Calculated properties

According to r²SCAN, Ba3Sc2O5Cl2 (I4/mmm) has a density of 4.96 g/cm³, an energy above competing phases of -16 meV/atom and a cohesive energy of 5.95 eV/atom.
At the r²SCAN level, W3Be2B2 (Imm2) shows a formation energy of -0.34 eV per atom.
At the PBEsol+DMFT at 600 K with a fixed double counting level, Mn3B4 (Immm) (double counting: fixed, kelvin: 600) shows a magnetic ions' share of the states at the poorer edge of the gap by DMFT, taken as 0 if there is no gap or a wide band sets it of 0.0 %.
At the HSE level, CuInGeSe4 (I-4) shows a calculated band gap of 1.62 eV. Experiment gives CuInGeSe4 (tetragonal) a band gap of 1.26 eV.
According to rev-vdW-DF2, Tl2PtBr4 (Cmmm) has a magnetic moment of 0.00 μB per atom.
At the GGA-PBE level, Ca2MgTl3 (P4/mmm) shows a formation energy of -0.31 eV per atom.
At the HSE level, CsHgBi (P63/mmc) shows a calculated band gap of 0.00 eV.
According to PBEsol, at 300 K with vibrations, YRu2Si2 (I4/mmm) has a volume at 300 K with vibrations by PBEsol of 16.39 Å³ per atom.
According to an optimally tuned hybrid with spin-orbit coupling, MgZnTe2 (P-4m2) has a calculated band gap of 2.91 eV.
At the r2SCAN+rVV10 level, BiInTe3 (P21/m) shows a calculated band gap of 0.21 eV.
According to HSE, W(BO3)2 (P-3) has a calculated band gap of 4.08 eV.
At the PBEsol, harmonic level, Nb2Sn (Cmcm) (element: Sn) shows a lowest optical phonon at Γ (negative if imaginary) by PBEsol of 86 cm⁻¹, a highest phonon at Γ without the LO shift by PBEsol of 223 cm⁻¹, a lowest phonon among the waves that double the cell (negative if imaginary) by PBEsol of 55 cm⁻¹, a most imaginary phonon (negative, or 0 if there is none) by PBEsol of 0 cm⁻¹, a top of the phonon spectrum by PBEsol of 232 cm⁻¹ and a mean phonon frequency by PBEsol of 162 cm⁻¹.
According to r2SCAN+rVV10, Rb2P3 (Fmmm) has a Fröhlich coupling α of the electrons of 1.87, a binding of the electrons' large polaron of 33.9 meV, a Fröhlich coupling α of the holes of 2.07, a binding of the holes' large polaron of 37.4 meV, a mean energy of the longitudinal polar phonons of 18 meV and a static permittivity behind the polarons of 6.9.
At the r²SCAN level, W3P2S2 (R3m) shows a formation energy of -0.60 eV per atom.
At the rev-vdW-DF2 level, CdIBr (P3m1) shows a volume of 32.5 Å³ per atom.
According to r2SCAN+rVV10, Ba3Cu2Si4 (P-62m) has a formation energy of -0.44 eV per atom.
At the r2SCAN+rVV10 level, YThTe4I (Pmm2) shows a magnetic moment of 0.00 μB per atom.
According to r²SCAN, Hf2CSe (P63/mmc) has a formation energy of -1.31 eV per atom.
At the r²SCAN level, CuAlSi2P4 (I-4) (temperature: 300) shows a share of the heat-carrying phonons' scattering that is by four-phonon collisions at 300 K by the Boltzmann equation in r2SCAN of 5 % and a free path beyond which half of the heat is carried at 300 K by the Boltzmann equation in r2SCAN of 441.7 nm.
At the r²SCAN level, CsWF7 (R3) shows a static dielectric constant of 5.5.
According to PBEsol, at 300 K with vibrations, Ga3Al2SiSb4 (P1) has a volume at 300 K with vibrations by PBEsol of 27.44 Å³ per atom.
At the Boltzmann equation in PET-OMat, on a structure that the potential relaxed and DFT didn't level, NaCoO2 (P63/mmc) (temperature: 300) shows a mean lattice thermal conductivity at 300 K by the Boltzmann equation in a learned potential of 25.28 W/(m K), a lattice thermal conductivity in its best direction at 300 K by the Boltzmann equation in a learned potential of 33.73 W/(m K), a lattice thermal conductivity in its worst direction at 300 K by the Boltzmann equation in a learned potential of 8.37 W/(m K), a ratio of the best direction's lattice thermal conductivity to the worst's at 300 K by the Boltzmann equation in a learned potential of 4.03, a mean lattice thermal conductivity with one isotope of each element at 300 K by the Boltzmann equation in a learned potential of 25.30 W/(m K) and a mean width of the phonons, as a share of their frequency, at 300 K by the Boltzmann equation in a learned potential of 1.1 %. When NaCoO2 (R-3m) is measured, the thermal conductivity is 37 W/(m K) (in the basal plane, 300 K).
At the r²SCAN level, W(PO4)N (P4mm) shows a volume of 12.1 Å³ per atom.
According to a learned potential, which relaxed it where DFT didn't, Li2Sc2P3 (R-3m) has a volume, as a learned potential alone relaxes it of 17.33 Å³ per atom, a formation energy, as a learned potential alone relaxes it of -1.132 eV per atom and an energy above rivals, as a learned potential alone relaxes it of 120 meV per atom.
At the r2SCAN+rVV10 level, KTaO2 (P-6m2) shows a calculated band gap of 1.51 eV.
At the r²SCAN level, LiRaCl3 (R-3c) shows a density of 4.62 g/cm³, an energy above competing phases of 14 meV/atom and a cohesive energy of 3.94 eV/atom.
According to HSE06 with spin-orbit coupling, LiCaSb (Pnma) has an excess of the least direct gap over the band gap by HSE06 with spin-orbit coupling of 0.00 eV and a narrowing of HSE06's band gap by spin-orbit coupling of 0.17 eV.
At the evGW0 level, Ga6Ge2SiS3 (I-42d) shows a calculated band gap of 1.94 eV.
At the r²SCAN level, Sr(SCN)2 (C2/m) shows a formation energy of -0.52 eV per atom.
According to linear response in PBEsol, RaSr2Ca (Fm-3m) has an electron-phonon coupling λ of 0.20.
According to r2SCAN+rVV10, Zn2(NH2)F3 (C2) has a largest coupling of a longitudinal thickness vibration of 15.4 %, a largest longitudinal piezoelectric strain coefficient of 14.6 pC/N, a largest longitudinal piezoelectric stress coefficient of 1.06 C/m², a largest transverse coefficient e31,f of a clamped film of 1.24 C/m², a largest longitudinal piezoelectric voltage coefficient of 172.6 mV m/N and a largest harvesting figure e31,f²/ε of 14.8 GPa.
At the r2SCAN+rVV10 level, Rb2InAlF6 (Cm) shows a formation energy of -3.17 eV per atom.